First-principles data

crystal  symmetry  case  theory  remark  result  experiment
ordered ZnS0.25Se0.25Te0.5  Cm, No. 8  -  HSEsol  without LO-TO splitting  ω_max(Γ) 305 1/cm  -
In5Ga3Sb8  R3m  -  BEEF-vdW  doubtful: it includes the strain energy of another functional's geometry  ΔEf -0.10 eV per atom  -
AlGaN2  Pmc21  -  DSH  -  calculated energy band gap 4.95 eV  -
Ag1 N2 P1  I-42d, No. 122  -  DFT-PBEsol  -  Debye temperature from elastic constants 546.5 K  -
hafnium sulfide HfS  I41md, No. 109  -  DFT (LDA)  -  lowest optical-branch frequency at the BZ center (negative for an imaginary mode) 130.1 1/cm  -
magnesium copper aluminum selenide Mg2CuAlSe4  I-42m, No. 121  +3% biaxial strain in the (100) plane  PBEsol+D3  without LO-TO splitting  ω_max(Γ) 360 1/cm  -
YRuCu  Imma  -  r2SCAN+SOC  -  cell volume per atom 17.0 A^3/atom  -
BaPdCuGa  R3m  -3% biaxial strain in the (0001) plane  AM05  doubtful  elastic strain energy 20.40 meV/atom  -
niobium vanadium selenide NbV3Se10  P1, No. 1  -  PET-OMat-S (machine-learned potential)  -  bulk modulus 54 GPa  -
ordered GeSe0.5S0.5  Pmc21, No. 26  -  DFT-HSE06  -  calculated energy band gap 1.54 eV  GeSe0.5S0.5 (alloy, Pnma): band gap = 1.28 eV (optical absorption)
YGe2TaO8  I-4m2  -  mTASK  -  electron effective mass 2.18 m_e  -
silver zinc aluminum sulfide AgZn2AlS4  I-42m, No. 121  -  DD-r2SCANH  -  calculated energy band gap 3.65 eV  -
sodium thallium indium oxide Na3Tl2InO6  C2/m, No. 12  -  DFT-r2SCAN  -  mass per unit volume 7.284 g/cm³; nearest-neighbor distance averaged over all atoms 2.278 Å; cell length a 5.762 Å; length of lattice vector b 9.973 Å; c 5.793 Å; β (conventional cell) 109.4 °  -
CdSiBr6  R-3  -  DFT-r2SCAN  -  lowest optical-branch frequency at the BZ center (negative for an imaginary mode) 47.97 1/cm; orientationally averaged electronic relative permittivity εr,∞ 4.754; orientationally averaged refractive index in the long-wavelength limit 2.180  -
zirconium phosphide ZrP2  P6/mmm, No. 191  -  DFT (LDA)  without LO-TO splitting  ω_max(Γ) 281 1/cm  -
Ba3CoO6  C2/m  -  DFT-r2SCAN  -  ΔEf -2.03 eV per atom  -
CsCl-type KH  Pm-3m, No. 221  +2.4% biaxial strain in the (001) plane  DFT (LDA)  without LO-TO splitting  ω_max(Γ) 443 1/cm  -
ordered Cs0.75Rb1.25Se  Pm, No. 6  on the lattice of Cs3Rb5Te4  DFT-HSE06  -  lowest optical-branch frequency at the BZ center (negative for an imaginary mode) 16.53 1/cm  -
Ge1 Ir1 Ru3 Si3  R3, No. 146  -  PET-OMat-S (machine-learned potential)  -  bulk modulus 168 GPa  -
NbZn2Ga intermetallic  P4/mmm, No. 123  -1.5% uniaxial strain along [100]  PET-OMat-S (machine-learned potential)  -  lowest optical-branch frequency at the BZ center (negative for an imaginary mode) 138.7 1/cm  -
Cs1 Ge1 I6 Sb1  P312, No. 149  at 1 GPa  DFT-r2SCAN  without LO-TO splitting  ω_max(Γ) 164 1/cm  -
Ca2ThTe4  Cmmm  -  DFT-PBEsol  -  ΔEf -1.40 eV per atom  -
niobium tungsten sulfide NbW3S8  R-3m, No. 166  -  rVV10  -  N(E) within ~0.4 eV of EF 0.431 states/eV per atom; polycrystalline shear modulus in the Voigt-Reuss-Hill approximation 29.56 GPa; modulus of elasticity (Hill average) 73.83 GPa; elastic constant C11 158.0 GPa; elastic constant C12 13.62 GPa; elastic constant C13 19.38 GPa  -
γ′-GaSe  R-3m, No. 166  at 3 GPa  rev-vdW-DF2  -  calculated minimum vertical band gap 0.631 eV  GaSe (phase not stated) at ambient pressure: smallest direct gap = 2.02 eV (single crystal, 298 K)